Within vdW-DF-cx, NiIrNb$_{2}$Si$_{2}$ [R$\bar{3}$m] is found to have a volume per atom of 16 Å3/atom.
Within DFT (PBEsol), CrCuO$_{2}$ [C2/m] (+1.6% uniaxial strain parallel to [001]) is found to have an electron effective mass m* of 0.91 m0.
Within DFT (PBE), Al$_{7}$Co$_{4}$Ir [Pmmm] (+1% biaxial (001) strain at constant perpendicular cell length) is found to have an electronic density of states near the Fermi level (within about 0.4 eV) of 0.648 states/eV per atom, an E$_{strain}$ of 3.380 meV atom⁻¹ and a mean in-plane stress σ$_{∥}$ (positive = tensile) of 3.650 GPa.
Within DFT (PBEsol), LaScIr4 [F-43m] is found to have a heat of formation of -0.7 eV per atom.
In$_{3}$B$_{5}$N$_{8}$ [P3m1] was studied in DFT-LDA, where its electronic density of states near the Fermi level (within about 0.4 eV) equals 0.256 states/eV per atom.
Within DFT (PBE), Sn$_{2}$GeSi$_{3}$N$_{8}$ [Pm] (-3.6% uniaxial strain parallel to [001]) (remark: doubtful) is found to have a directionally averaged hole effective mass (harmonic mean) of 1.670 m0.
CoFe$_{3}$B$_{4}$ [Pm] (+3% uniaxial strain parallel to [010]) was studied in RPBE, where its net magnetic moment μ equals 0.4 μB per atom.
WNbAsP$_{3}$ [Cm] was studied in DFT (PBE), where its electronic density of states near the Fermi level (within about 0.2 eV) equals 0.402 states/eV per atom.
CsBr [Pm$\bar{3}$m] (same cell size and shape as CsI) was studied in DFT (PBE), where its average nearest-neighbour interatomic distance equals 4.040 Å and its average distance from the Br site to its 8 nearest neighbors equals 4.040 Å.
LuScO2Cl2 [P4mm] was studied in PBE+D3(BJ), where its volume per atom equals 16 Å3/atom.
Within DFT (PBEsol), ZrSiO$_{4}$ [I4$_{1}$/amd] (biaxially strained by +0.5% in the (100) plane) is found to have a directionally averaged hole effective mass (harmonic mean) of 2.351 m0, an E$_{strain}$ of 0.750 meV atom⁻¹ and a mean in-plane stress σ$_{∥}$ (positive = tensile) of 2.568 GPa.
Within PET-MAD-S 1.6 (machine-learned potential), B2 PdTi [Pm$\bar{3}$m] is found to have a volume per atom of 16 Å3/atom. In experiments on it, the volume is 16.08 Å³/atom (diffraction).